Computed values

SnGeSe₂, 2D sheet, isotropic in-plane strain of +3.6% | HSEsol | calculated smallest direct gap: 1.826 eV
SnSi₂ (P3m1), constrained to the GeSi₂ lattice | revPBE | density of states within about 0.2 eV of the Fermi level: 0.092 states/eV per atom
CdZnS₂ (P3m1) | PBEsol | volume: 21.8 Å³/atom
Co4NiSi10 (R-3m) | PET-OMat-S (machine-learned potential) | shear modulus (Hill average): 65.79 GPa | Young's modulus (Hill average): 174.6 GPa | elastic constant C11: 263.8 GPa | elastic constant C12: 124.2 GPa | elastic constant C13: 117.1 GPa | elastic constant C33: 266.0 GPa
Cd₂Zn₂Se₃Te (Pmm2), +3.6% [001]/[010] shear strain | PET-MAD-S 1.6 (machine-learned potential) (remark: without LO-TO splitting) | highest zone-center phonon: 208 cm-1
Hf₂SiGeTe₈ (Pmmm) | r2SCAN | density: 6.524 g/cm³ | mean distance to the nearest neighbour: 2.797 Å | lattice constant a: 4.105 Å | lattice constant b: 9.549 Å | lattice constant c: 9.600 Å | mean distance from the Hf site to its 6 nearest neighbours: 2.832 Å
GaSbSeTe₂ (R3m) | LDA | volume: 26.7 Å³/atom
HfZr₂Nb₂N₅ (Immm), +3% (001) biaxial strain | PBEsol | longest distance from Nb to its first shell of neighbours: 2.306 Å | strain normal to the (001) plane: -2.294 %
TaNb₃C₃ (R3m) | r2SCAN | volume: 12.4 Å³/atom
FeTaO₄ (P2₁/c) | PBEsol (remark: not the ground state) | magnetic moment: 0.82 μB/atom
LiC (Immm) | PET-OMat-S (machine-learned potential) | volume: 11.7 Å³/atom [observed: volume = 11.99 Å³/atom (diffraction)]
ZrO2 (Pca21), +2% biaxial strain in the (100) plane | HSE06@PBE | calculated band gap: 5.65 eV [observed: unstrained ZrO2 (phase not stated): band gap = 5.8 eV (indirect)]
InGa₂Bi₃ (P3m1), -1.6% (0001) biaxial strain | r2SCAN | density of states within about 0.2 eV of the Fermi level: 0.093 states/eV per atom
NbTe4 (P4/mcc) | MACE-MPA-0 (machine-learned potential) | elastic constant C44: 23.23 GPa | Poisson's ratio (Hill average): 0.252 | longitudinal speed of sound in a polycrystal: 3.381 km/s | transverse speed of sound in a polycrystal: 1.948 km/s | elastic Debye temperature: 208.5 K
rutile SnO₂, +1.5% biaxial strain in (110), no Poisson relaxation | r2SCAN | electron effective mass: 0.19 m_e [observed: unstrained SnO2 (rutile, P42/mnm): electron mass = 0.24 m_e]
NaNbO3 (Pnma) | GLLB-SC | calculated smallest direct gap: 4.514 eV [observed: NaNbO3 (Pbcm): smallest direct gap = 4.45 eV (295 K, spectroscopic ellipsometry)]
SnGe₃Se₄ (Cmmm) | PBE0 | calculated band gap: 0.00 eV
Zr₃Sn₃N₈ (R3̄m) | PET-OMat-S (machine-learned potential) | bulk modulus: 172 GPa
Nb₃V₂N₅ (I4/mmm) | PET-OMat-S (machine-learned potential) (remark: without LO-TO splitting) | highest zone-center phonon: 559 cm-1
MgCuAsCl (I4̄m2) | PBE | volume: 20.4 Å³/atom
Cd₂BeS₂Se (Imm2) | TASK | electron effective mass: 0.24 m_e
SnSSe, 2D sheet | revPBE (remark: without LO-TO splitting) | highest zone-center phonon: 306 cm-1
γ-Nb₄N₃, +1.5% biaxial strain in (110), no Poisson relaxation | PET-OMat-S (machine-learned potential) | energy relative to the unstrained cell: 9.968 meV/atom | mean in-plane stress, positive in tension: 8.294 GPa
fcc Pd | PBEsol | bulk modulus: 205 GPa [observed: bulk modulus = 180 GPa (fcc)]
AgIn (C2/m), +1.5% (001) biaxial strain | r2SCAN (remark: doubtful) | energy relative to the unstrained cell: 2.751 meV/atom
Fe₂CoCu (P4/mmm) | EAM (force field) | volume: 11.7 Å³/atom
hexagonal BaVSe3 (P63/mmc), -1% biaxial strain in the (0001) plane | PET-OMat-S (machine-learned potential) | energy relative to the unstrained cell: 1.403 meV/atom | mean in-plane stress, positive in tension: -0.899 GPa
β-Si₃N₄ | PET-OMAD-S (machine-learned potential) | formation energy: -1.25 eV/atom [observed: formation enthalpy = -828 kJ/mol (powder, 298.15 K, fluorine combustion calorimetry)]
TaNbN₂ (P6̄m2) | PBE | volume: 10.9 Å³/atom
ScN (P6₃mc), constrained to the InN lattice | PBEsol | elastic constant C33: 128.4 GPa | elastic constant C44: 58.21 GPa | Poisson's ratio (Hill average): 0.280 | longitudinal speed of sound in a polycrystal: 7.332 km/s | transverse speed of sound in a polycrystal: 4.053 km/s | elastic Debye temperature: 539.2 K [observed: unstrained ScN (Fm-3m): Debye temperature = 721 K]
CuZr (Cmcm), under uniaxial strain of +3% in the [001] direction | vdW-DF-cx | density of states within about 0.2 eV of the Fermi level: 0.998 states/eV per atom | mean Fermi velocity: 2.288 10⁵ m/s
wurtzite InP | MACE-MPA-0 (machine-learned potential) | formation energy: -0.23 eV/atom [observed: InP (F-43m): formation enthalpy = -88.7 kJ/mol, or -0.46 eV/atom (298 K)]